First-principles data

HSE06 hybrid DFT predicts that cubic NaTaO₃ (Pm3̄m) (ε_[001] = -3%, uniaxial) has a calculated smallest direct gap of 4.423 eV. When unstrained NaTaO3 (orthorhombic perovskite, Pnma) is measured, the band gap is 4.0 eV.
GLLB-SC predicts that cubic SrTiO₃ (ε_[111] = +2.4%, uniaxial) has a calculated smallest direct gap of 4.161 eV. In the lab, unstrained SrTiO3 (Pm-3m) shows a smallest direct gap of 3.74 eV (photoelectrolysis quantum efficiency).
DFT (PBE) predicts that AlBN₂ (R3m) (+1% isotropic strain within the (0001) plane) has a calculated smallest direct gap of 3.996 eV.
HSE06@PBE predicts that 4H-ZnS (P63mc) (started as P63mc (form 2)) has a calculated smallest direct gap of 3.365 eV. Experiment gives ZnS (P63mc) a band gap of 3.85 eV (4H).
GW (G0W0 from PBEsol) gives GaBP2 (P3m1) (-1% biaxial strain in the (0001) plane) a calculated smallest direct gap of 1.848 eV.
DFT (PBEsol) predicts that Nb₂O₅ (Cmmm) (ε_[100] = +2.4%, uniaxial) has a calculated smallest direct gap of 2.100 eV. As measured, unstrained Nb2O5 (orthorhombic, Pbam) has a band gap of 3.5 eV.
MS2 predicts that Al₄N₃P (Pm) (+1.5% isotropic strain within the (001) plane) has a calculated smallest direct gap of 0.919 eV.
DFT (PBE) predicts that hexagonal LaCl3 (P63/m) (+1.2% biaxial strain in the (0001) plane) has a calculated smallest direct gap of 3.833 eV. Experiment gives unstrained LaCl3 (P63/m) a band gap of 7.0 eV.
r2SCAN meta-GGA predicts that Al₄Ga₃As₇ (R3m) (+0.75% [11̄00]/[0001] shear strain) has a calculated smallest direct gap of 1.216 eV.
DFT (PBE) gives CdSnO3 (R32) (+1.6% biaxial strain in the (11-20) plane, other dimensions held) a calculated smallest direct gap of 0.535 eV. In the lab, unstrained CdSnO3 (Pnma) shows a band gap of 3.0 eV (powder).
r2SCAN meta-GGA predicts that Sr₃Si₂P₄ (C2/c) has a calculated smallest direct gap of 1.442 eV.
DFT (PBE) gives HfTiS4 (P-4m2) a calculated smallest direct gap of 0.363 eV.